First-principles data

DFT (PBEsol) gives a neutral Al vacancy (V_Al) (site 1 of 3) in Al3GaP4 (aluminum gallium phosphide) [Cm, No. 8] (32-atom simulation cell) an average outward breathing displacement of the defect's nearest neighbours of -0.041 angstrom and a maximum atomic displacement in the host lattice of 0.124 angstrom.
DFT (PBE) gives Al3PAs2 (100) [I-4m2, No. 119] (8.0 Å thick layer) a valence band maximum below the vacuum level of 5.44 eV.
In experiments on BN (hexagonal layered (hBN), P63/mmc), the size of the birefringence is 0.9 (single crystal, at 250 nm, optically negative, imaging spectroscopic ellipsometry). In experiments on BN (phase not stated), the electronic permittivity is 4.5 (optical dielectric constant) and the refractive index is 2.07 (at 1.22e+06 nm, millimetre-wave). DFT (PBE) gives w-BN an average ε∞ of 4.607, a n∞ (orientational average) of 2.146 and an extraordinary minus ordinary refractive index of 0.037.
PW91 predicts that Si7P [R-3m, No. 166] (near pair) (remark: doubtful) has an energy of the pair relative to the two isolated defects of 0.078 eV.
PBE+D3(BJ) predicts that a neutral Cl interstitial in demicheleite-(Cl) (BiSCl) [Pnma] (24-atom cell) has a maximum atomic displacement in the host lattice of 0.650 angstrom.
DFT-LDA gives Sb on the Sn site (Sb_Sn) in Ag6InSn intermetallic [P4/mmm, No. 123] (doped at 1 in 4, biaxially strained by +3% in the (001) plane) a substitutional energy of 0.20 eV.
HSE06 hybrid DFT gives the (010) facet of sinoite (Si2N2O) (11.0 Å thick layer) a computed minimum direct energy gap of 4.737 eV.
DFT-LDA predicts that SnHfIn2Cu2O8 [Imm2, No. 44] has a volume of 12.4 A^3/atom.
PBEsol+D3(BJ) predicts that the (001) surface of α-cristobalite GeO2 [P41212] (5.4 Å film) (remark: doubtful: it includes the strain energy of another functional's geometry) has a surface energy of 1.70 J m⁻².
r2SCAN meta-GGA gives a neutral Al vacancy (V_Al) (site 2 of 2) in InGaAl2O6 (indium gallium aluminum oxide) [R3, No. 146] (40-atom simulation cell) a total spin magnetic moment of the cell of 3 μB and a largest local spin magnetic moment μ_spin of 0.420 μB.
BLYP predicts that the (11-20) surface of ScAlN2 [R-3m] (6.1 Å film) (remark: doubtful: it includes the strain energy of another functional's geometry) has a surface energy of 2.16 J m⁻².
DFT (PBEsol) gives the (111) surface of VZn3 [Pm-3m] (4.3 Å film) an electron work function of 4.39 eV.
DFT (PBEsol) predicts that a (11-20) slab of Ce2NAs (with a thickness of about 8 Å, orientation given in the ordered crystal's own axes) has a lattice constant a of 6.519 angstrom, a unit cell dimension b of 6.807 angstrom, an average nearest-neighbor distance of 2.448 angstrom and an out-of-plane distance between the outermost atoms of 6.216 angstrom.
r2SCAN meta-GGA gives R8 Ge a lattice constant a of 9.888 angstrom and a cell parameter along the c axis of 5.913 angstrom.
SevenNet-0 (machine-learned potential) gives a neutral As vacancy (V_As) in AlAs (aluminum arsenide) [Pa-3, No. 205] (32-atom supercell, Al-rich conditions) a defect formation enthalpy ΔHf of 1.57 eV.
DFT (PBEsol) predicts that BaSrNb2O6 (barium strontium niobium oxide) [P4/mmm, No. 123] (remark: doubtful) has a density of states within about 0.4 eV of the Fermi energy of 0.243 states/eV per atom.
PET-OMat-S (machine-learned potential) predicts that the (100) facet of TiMo5 intermetallic [P2/m, No. 10] (10.9 Å thick layer) has a surface energy of 3.06 J m⁻².
rev-vdW-DF2 gives a sheet of W2SSe2Te [Cm] (1 layer) a direction-averaged hole mass mh (harmonic mean) of 0.519 m0.
DFT (PBEsol) gives Si2CGe (11-20) [R3m, No. 160] (10.0 Å thick layer) an electron work function of 4.48 eV.
DFT-LDA gives a neutral Mg vacancy (4-fold site) in Mg2Sn3O8 [P63mc] (26-atom cell) a total spin magnetic moment of the cell of 2 μB and a largest local spin magnetic moment μ_spin of 0.361 μB.
In the lab, LaTe (Fm-3m) shows a volume of 32.91 Å³/atom (diffraction). MACE-MPA-0 (machine-learned potential) gives B1 LaTe a volume of 34.1 A^3/atom.
DFT (PBE) predicts that Al2GaInSc2N6 [Amm2, No. 38] has a formation energy per atom of -0.86 eV atom⁻¹.
DFT (PBEsol) predicts that the (010) facet of Cd3ZnTe4 (cadmium zinc telluride) [Cm, No. 8] (11.3 Å thick layer) has a conduction band minimum below the vacuum level of 3.75 eV.
DFT (PBE) gives Ca2F3Cl [R3m, No. 160] a lowest q = 0 optical phonon frequency ν_opt (minus sign if imaginary) of 94.14 1/cm.
r2SCAN meta-GGA predicts that NiAs-type CuSn (10-10) (3.6 Å thick layer) (remark: doubtful) has a density of states within about 0.2 eV of the Fermi energy of 0.483 states/eV per atom.
WC gives the (001) surface of rutile HfO2 [P42/mnm] (11.2 Å film) (remark: doubtful: it includes the strain energy of another functional's geometry) a surface energy of 2.07 J m⁻².
DFT (PBEsol) predicts that TiGe2O6 [C2, No. 5] has a density ρ of 3.501 g/cm^3, a lattice constant a of 9.525 angstrom, a unit cell dimension b of 4.985 angstrom, a cell parameter along the c axis of 5.778 angstrom, a β (conventional cell) of 91.49 degrees and an average distance d_avg from Ti to the 4 nearest atoms of 1.809 angstrom.
Experimentally, TiO2 (anatase, I41/amd) has a smallest direct gap of 3.5 eV. DFT (PBE) gives TiO2-II [Pbcn, No. 60] a computed minimum direct energy gap of 2.763 eV.
DFT (PBE) gives SnHfSi2O8 [Cm, No. 8] a direction-averaged hole mass mh (harmonic mean) of 4.146 m0 and a highest zone-center phonon frequency of the computed cell of 816.2 1/cm.
DFT (PBEsol) gives SnSe2O6 [P2_1/c, No. 14] a computed band gap of 3.23 eV.
PBE+D3 predicts that a 2D slab of In2SeS [R3m, No. 160] (1 ML) has a computed minimum direct energy gap of 1.847 eV.
DFT (PBEsol) gives YGa3Sc6N10 (yttrium gallium scandium nitride) [Pm, No. 6] an electron effective mass of 0.41 m0.